Tl6SBr4 (P4/mnc), Pb substituting for Tl (site 1 of 2), 1 in 24; DFT-r2SCAN (remark: doubtful); net spin magnetic moment per cell 0.499 μ_B; largest on-site spin moment 0.038 μ_B
LaRu2Ga2B (P4/mmm), Cd substituting for Ga, 1 in 8; TM (remark: doubtful: it includes the strain energy of another functional's geometry); substitution energy E_sub 1.4 eV
NbMo2Si6 (C222), V substituting for Mo, 1 in 8; DFT-HSE06 (remark: doubtful: it includes the strain energy of another functional's geometry); substitution energy E_sub -0.1 eV
Cu₂Ag₃Co (#12); MACE-MPA-0 (machine-learned potential); lowest zone-center optical phonon frequency (negative if imaginary) 67.28 cm-1
ordered Cd₀.₅Hg₀.₅Te (#14), Hg_Cd⁰ center, 32-atom cell, chemical potentials of the pure elements; MACE-MPA-0 (machine-learned potential) (remark: doubtful: it includes the strain energy of another functional's geometry); formation enthalpy 0.6 eV
Rh₂ThB₂C (100) (#139), 7.7 Å slab; DFT-HSE06 (remark: doubtful: it includes the strain energy of another functional's geometry); surface energy per unit area 2.3 J/m²
HfNbTi2O8 (Pmm2), N substituting for O (site 8 of 8), 1 in 16; PBEsol+DMFT; largest paramagnetic-state d-shell local moment at long times 0.094 μ_B; highest instantaneous on-site magnetic moment of the d electrons 1.360 μ_B
Zr4ZnIn (C2/m), (100) surface, 14.6 Å film; DFT-r2SCAN; work function Φ 3.7 eV
WCs₂SBr₅ (#107); r2SCAN+SOC (remark: doubtful: the average over energy may be far from the value at the Fermi level itself, and can even change the other way); DOS near EF (about ±0.4 eV) 0.341 states/eV per atom
GaNiPdMn (#119); PET-OMat-S (machine-learned potential); lowest zone-center optical phonon frequency (negative if imaginary) 115.0 cm-1
RbInS2 (R-3m); DFT-PBEsol; volume per atom 25 Å^3/atom [experiment: RbInS2 (C2/c): volume = 29.33 Å³/atom (diffraction)]
CrMo₄W₄ (#69); DFT-r2SCAN; E_f 0.1 eV atom⁻¹
TiCo3 (C2/m), Ta substituting for Ti (site 1 of 2), 1 in 9; vdW-DF2 (remark: doubtful: it includes the strain energy of another functional's geometry); substitution energy E_sub 0.2 eV
Ta₄Ba₅O₁₅ (#164); DFT-PBEsol; volume per atom 14 Å^3/atom [experiment: volume = 14.29 Å³/atom (298 K, diffraction)]
InLaO₃ (10-10) (#194), 13.2 Å slab; DFT-HSE06; computed smallest valence-to-conduction band gap at the same k-point 3.562 eV
Au2SnBi (P-6m2), Si substituting for Bi, 1 in 8; DFT-PBEsol; DOS near EF (about ±0.4 eV) 0.409 states/eV per atom
AuMg₂Ba, (001) thin film, ≈13-Å-thick layer with the outermost Mg substituted by In, indices in the ordered crystal's lattice basis; DFT-PBEsol; DOS near EF (about ±0.2 eV) 0.731 states/eV per atom
Bi₃Sc₂SbTe₉ (#1), Va_Te⁰ center (site 4 of 9), 30-atom cell, chemical potentials of the pure elements; r2SCAN+D3(BJ)-ATM; formation enthalpy 1.7 eV
ZnIr₃Sc₂ (#164); r2SCAN+SOC; computed electronic band gap 0.0 eV
W₂NCl₈ (#2), S_Cl center (site 4 of 4), 1/24 substitution; DFT (LDA) (remark: doubtful: it includes the strain energy of another functional's geometry); substitution energy E_sub 1.2 eV
CuAg₄ (100) (#129), 5.7 Å slab; HSE12; computed electronic band gap 0.0 eV
GaZnBa (#62), Znᵢ⁰ center, simulation box of 24 atoms; DFT-HSE06; DOS near EF (about ±0.4 eV) 0.459 states/eV per atom
SrLaAu3 (Cmcm), (110) surface, 7.9 Å film; r2SCAN+SOC (remark: doubtful: it includes the strain energy of another functional's geometry); surface energy per unit area 0.9 J/m²
SnSr₄P (101) (#123), 17.4 Å slab; DFT-HSE06; DOS near EF (about ±0.2 eV) 0.425 states/eV per atom
Zn₂IrTi (110) (#216), 8.6 Å slab; optPBE-vdW (remark: doubtful: it includes the strain energy of another functional's geometry); surface energy per unit area 1.6 J/m²
Ni₃Si₄ (#12); GAM; E_f -0.5 eV atom⁻¹
In2BAs3 (P3m1), neutral As vacancy (site 1 of 6), 48-atom cell, from the pure elements; PET-OMat-S (machine-learned potential); formation enthalpy 1.3 eV
Ga₂InCo₄Ru (#139); DFT-r2SCAN; net spin moment 0.4 μ_B/atom
Si₃₅C₃₃O₂ (#143), dopants on mutually distant sites; DFT-PBEsol (remark: doubtful: the cell isn't fully relaxed); pair interaction energy E_int (negative values indicate attraction) 0.639 eV
SnAgNb₄C₂ (11-20) (#187), 4.8 Å slab; DFT-r2SCAN; DOS near EF (about ±0.2 eV) 0.646 states/eV per atom
Sn₅InY₈ (#82), Va_Y⁰ center (site 1 of 2), 28-atom cell, chemical potentials of the pure elements; DFT-r2SCAN; formation enthalpy 2.9 eV
RuCs₄O₄ (010) (#12), 6.6 Å slab; HISS; CBM depth below vacuum 0.6 eV